Compound & Space group & System & Theory & Remark & Highest-frequency Γ mode without LO–TO splitting [cm^-1] & expt. \\
\hline
CdHgS2 & P-4m2 & on the lattice of CdHgSe2 & Stillinger-Weber (force field) & without LO-TO splitting & 332 & - \\
Ca2ScTaO6 & Pmm2 & - & PBE & without LO-TO splitting & 787 & - \\
Na3AgO & Pm-3m & under biaxial strain of -0.8% in the (001) plane & LDA & without LO-TO splitting & 398 & - \\
Bi2Te2Se & R-3m & -4.5% (0001) biaxial strain, out-of-plane dimension fixed & GFN1-xTB (tight binding) & without LO-TO splitting & 199 & unstrained Bi2Te2Se (R-3m): highest zone-centre phonon 154.7 cm⁻¹ (4 K, Raman scattering) \\
D03-ordered triiron aluminide & - & - & PBEsol & without LO-TO splitting & 368 & - \\
Y2HfGeO7 & Cm & -0.8% axial strain in the [010] direction & PBEsol & without LO-TO splitting & 886 & - \\
MgCu2 & Fd-3m & P = 15 GPa & PBEsol & without LO-TO splitting & 392 & - \\
NiCu2 & Fm-3m & with the lattice vectors of NiPt2 & MACE-MPA-0 (machine-learned potential) & without LO-TO splitting & 187 & - \\
ScNbGa4 & F222 & - & PET-OMAD-S (machine-learned potential) & without LO-TO splitting & 253 & - \\
ZrNBr (zirconium nitride bromide) & - & free-standing 2D crystal, in-plane ε_xx = ε_yy = -1% & SevenNet-l3i5+D3(BJ) (machine-learned potential) & without LO-TO splitting & 640 & - \\
Co10NiCu & P3m1 & - & EAM (force field) & without LO-TO splitting & 318 & - \\
SiGe3N4O2 & P1 & - & MACE-MPA-0+D3(BJ) (machine-learned potential) & without LO-TO splitting & 931 & - \\
KZnP & P6_3/mmc & under biaxial strain of -1% in the (0001) plane & PBE+D4 & without LO-TO splitting & 359 & - \\
beta-tellurium trioxide & - & under biaxial strain of -3% in the (0001) plane & PBEsol & without LO-TO splitting & 804 & - \\
SrGaGeH & P3m1 & under biaxial strain of +2% in the (10-10) plane & PBE & without LO-TO splitting & 1064 & - \\
Cd2SSe & P3m1 & - & PBEsol & without LO-TO splitting & 263 & - \\
Pb2SSe & P2/m & +2% biaxial strain in the (010) plane & PBEsol & without LO-TO splitting & 206 & - \\
CuAu-ordered copper indium sulfide & P-4m2 & +2% axial strain in the [100] direction & PET-OMAD-S (machine-learned potential) & without LO-TO splitting & 296 & unstrained CuInS2 (I-42d): highest zone-centre phonon 328 cm⁻¹ (infrared spectroscopy) \\
Cs2SnBr4Cl2 & I4/mmm & with the lattice vectors of Rb2SnBr4Cl2 & PBEsol & without LO-TO splitting & 286 & - \\
LaCo2Si & R-3m & - & PET-OMat-S (machine-learned potential) & without LO-TO splitting & 371 & - \\
RuAl2 & I4/mmm & P = 5 GPa & TPSS & without LO-TO splitting & 461 & - \\
GaAlNP & P3m1 & under biaxial strain of -3% in the (10-10) plane & PET-OMAD-S (machine-learned potential) & without LO-TO splitting & 696 & - \\
Zn2SSe & - & free-standing 2D crystal & PET-OMat-S (machine-learned potential) & without LO-TO splitting & 267 & - \\
WZ indium phosphide & - & - & PBEsol & without LO-TO splitting & 327 & InP (zincblende, F-43m): highest zone-centre phonon 308.2 cm⁻¹ (4.2 K, quoted from earlier work) \\